Simulation summary

Q: What does HSE06@PBE give for rock-salt CaSe (space group Fm-3m) ((001) in-plane biaxial strain of +1%)?
A: The theoretical direct band gap is 4.115 eV.
Experiment gives unstrained CaSe (Fm-3m) a smallest direct gap of 4.9 eV (at an unstated temperature).

Task: estimate the r²SCAN result for Al2GaN4Sc (space group P-42m) ((001) in-plane biaxial strain of +1.2%).
Answer: theoretical direct band gap 3.897 eV

Task: estimate the HSE result for zinc-blende BeS (space group F-43m) (+1.6% uniaxial strain along [111]).
Answer: theoretical direct band gap 6.623 eV

Task: estimate the r²SCAN result for beta-cristobalite O2Si (space group I-42d) (under uniaxial strain of +1% in the [001] direction).
Answer: theoretical direct band gap 6.342 eV
Experimentally, unstrained O2Si (P42/mnm) has an optical gap of 8.75 eV (single crystal, 290 K, optical absorption threshold).

Task: estimate the GW (G0W0 from LDA) result for zinc-blende OZn ((001) in-plane biaxial strain of +1.2%).
Answer: theoretical direct band gap 2.089 eV
Measurements on unstrained OZn (zinc blende, F-43m) find a band gap of 3.27 eV.

Q: What does GGA-PBEsol give for AlAs4Ga2In (space group P-4m2) (cell parameters taken from InGa2AlP4)?
A: The theoretical direct band gap is 0.977 eV.

Task: estimate the GGA-PBE result for Mg2N2Pb (space group P-3m1) (cell parameters taken from CaMg2N2) (remark: doubtful: the gap is so narrow that the bands may be crossed or inverted).
Answer: theoretical direct band gap 0.255 eV

Task: estimate the HSE06@PBE result for As2CaCd2 (space group P-3m1).
Answer: theoretical direct band gap 1.003 eV

Task: estimate the HSEsol result for zinc-blende ZnSe (space group F-43m) (+1% biaxial strain in the (111) plane).
Answer: theoretical direct band gap 2.252 eV
In experiments on ZnSe (F-43m), the band gap is 2.7 eV (p-type).

Q: What does PBE+D3 give for zinc-blende SZn (space group F-43m)?
A: The theoretical direct band gap is 2.174 eV.
Measurements on it find a band gap of 3.6 eV (sphalerite, at Γ).

Q: What does r²SCAN give for Cs2AuSbCl6 (space group Fm-3m) (on the lattice of Cs2AgSbCl6)?
A: The theoretical direct band gap is 1.652 eV.

Task: estimate the GW (G0W0 from PBE) result for BN (space group F-43m) (at 16 GPa).
Answer: theoretical direct band gap 11.28 eV
Experiment gives BN (hexagonal (h-BN), P63/mmc) a smallest direct gap of 6.45 eV (film, doped, 300 K, photocurrent excitation spectroscopy).